At the GGA-PBE level, BiScO3 (R3c) shows a volume of 14.1 Å3/atom. As measured, BiScO3 (C2) has a volume of 13.73 Å³/atom (diffraction).
At the GLLB-SC level, monoclinic SiWO5 (Pm) (remark: doubtful) shows a directional harmonic mean hole mass ⟨1/m_h*⟩⁻¹ of 5.765 m₀.
According to Stillinger-Weber (force field), monoclinic Zn2Cd3S3Se2 (Cm) (+2.25% [001] uniaxial strain, lateral dimensions fixed) has a strain energy per atom of 4.433 meV per atom and a uniaxial stress (tension positive) of 2.585 GPa.
According to HSE06@PBE, rhombohedral Bi2Se3 (R-3m) (-0.8% biaxial strain in the (0001) plane) has a calculated band gap of 0.55 eV. As measured, unstrained Bi2Se3 (tetradymite, R-3m) has a band gap of 0.27 eV (298 K).
At the PBE+D3(BJ) level, monoclinic ordered SnS0.5Se1.5 (C2/m) (-2% biaxial strain parallel to (100)) (remark: doubtful) shows a directional harmonic mean hole mass ⟨1/m_h*⟩⁻¹ of 0.454 m₀.
At the PET-OMat-S (machine-learned potential) level, rhombohedral ordered Sc0.5In0.5N (R-3m) (+3.6% equibiaxial strain in (0001), other strain components zero) (remark: without LO-TO splitting) shows a highest Γ-point phonon frequency of 502 cm⁻¹.
According to vdW-DF-cx, cubic PtIr (Pm-3m) has a density of states within about 0.2 eV of the Fermi energy of 1.478 states/eV per atom.
At the GGA-PBE level, AlGaN2 (R3m) (remark: without LO-TO splitting) shows a highest Γ-point phonon frequency of 691 cm⁻¹.
According to GGA-PBEsol, fluorite-type CuAl2 (Fm-3m) has a lattice parameter a of 5.730 Å, a mass density of 4.148 g cm⁻³ and a mean nearest-neighbour distance of 2.481 Å. Measurements on CuAl2 (θ, I4/mcm) find a density of 4.36 g/cm³.
According to LDA, GaAl3Sb4 (Pmm2) (at 4 GPa) (remark: doubtful: the k-mesh, or the interpolation on it, may be too coarse) has a density of states within about 0.2 eV of the Fermi energy of 0.457 states/eV per atom.
According to LDA, hexagonal Ga3In2Sc3 (P-6m2) (+2% axial strain in the [0001] direction) has a lattice parameter a of 6.270 Å, a lattice parameter c of 4.672 Å, a mass density of 5.989 g cm⁻³, a mean nearest-neighbour distance of 2.878 Å, a minimum first-shell distance around In of 2.973 Å and a maximum distance from In to its first-shell neighbors of 3.142 Å.
According to GGA-PBE, orthorhombic TiZr2Pb3O9 (Amm2) (-1% biaxial strain parallel to (001)) has a lattice parameter a of 4.052 Å, a cell parameter along the b axis of 5.761 Å, a lattice parameter c of 18.09 Å, a mass density of 7.833 g cm⁻³, a mean nearest-neighbour distance of 2.059 Å and a minimum first-shell distance around Zr of 1.991 Å.
At the GGA-PBEsol level, orthorhombic AuAgS (Cmcm) shows a K_0 of 40 GPa.
At the GGA-PBEsol level, tetragonal Au2Sc (I4/mmm) shows a density of states within about 0.2 eV of the Fermi energy of 0.350 states/eV per atom, a mean magnitude of the group velocity on the Fermi surface of 5.813 10⁵ m/s and a T_m of 1717 K. In the lab, it shows a melting point of 1865 K (polycrystal, high-temperature DTA).
According to r²SCAN+SOC, a sheet of W2Se3Te (+3.2% biaxial strain in its plane) has a CBM effective mass of 0.37 m₀.
According to SevenNet-l3i5 (machine-learned potential), tetragonal Zr2BiCsO6 (P4/mmm) has a volume of 15.0 Å3/atom.